We ran HSE12 on Ba$_2$LaBiO$_6$ (C2/m) (-1.5% uniaxial strain parallel to [010]) and found that its computed direct band gap is 4.524 eV, its ΔE vs. the undeformed cell is 1.668 meV atom⁻¹ and its axial stress under uniaxial loading (tensile positive) is -2.127 GPa. As measured, unstrained Ba2LaBiO6 (monoclinic double perovskite, C2/m) has an optical gap of 1.77 eV (powder, diffuse reflectance). When zinc-blende SiGe (F-43m) (+1.2% biaxial strain in the (110) plane) is calculated with MS2, the computed direct band gap is 2.182 eV. When CaV$_2$O$_6$ (C2/m) (-0.5% uniaxial strain parallel to [001]) is calculated with PBEsol, the computed direct band gap is 2.862 eV. We ran BLYP on HfSiC$_2$ (P3m1) (-1% uniaxial strain parallel to [0001]) and found that its computed direct band gap is 1.562 eV. When BaZnO$_2$ (P3$_1$21) (-3.6% uniaxial strain parallel to [0001]) is calculated with EV93, the computed direct band gap is 3.019 eV. When GaAl2As2Sb (I-4m2) (at 1.5 GPa) is calculated with RS-DDH, the computed direct band gap is 1.615 eV. We ran r²SCAN+D3(BJ)-ATM on Ba2BiNbO6 (R-3) (+2% biaxial strain in the (0001) plane, other dimensions held) and found that its computed direct band gap is 2.523 eV. When Ba2BiNbO6 (double perovskite, R-3) is measured, the smallest direct gap is 3.24 eV (film, UV-vis transmission and reflection). When beta′-MoO$_3$ is calculated with DD-r²SCANH, the computed direct band gap is 2.907 eV. Experimentally, MoO3 (orthorhombic alpha-MoO3, Pnma) has a smallest direct gap of 3.2 eV (nanostructure, diffuse reflectance spectroscopy). We ran WC on InAl$_5$P$_6$ (C222) (cell parameters taken from InAl$_5$As$_6$) and found that its computed direct band gap is 1.682 eV. We ran SCAN on MgCdGe$_2$As$_4$ (I$\bar{4}$) (at p = 1 GPa) and found that its computed direct band gap is 0.686 eV. We ran r²SCAN0 on Cd$_2$Zn$_2$S$_3$Se (Cmm2) and found that its computed direct band gap is 3.190 eV. We ran HSE06 on alpha-WO$_3$ (P4/nmm) ([001]–[110] shear strain: +4.5%) and found that its computed direct band gap is 1.770 eV, its ΔE vs. the undeformed cell is 5.352 meV atom⁻¹ and its shear stress is 2.747 GPa. Measurements on unstrained WO3 (P21/c) find a smallest direct gap of 3.5 eV (direct optical gap, photoelectrochemical).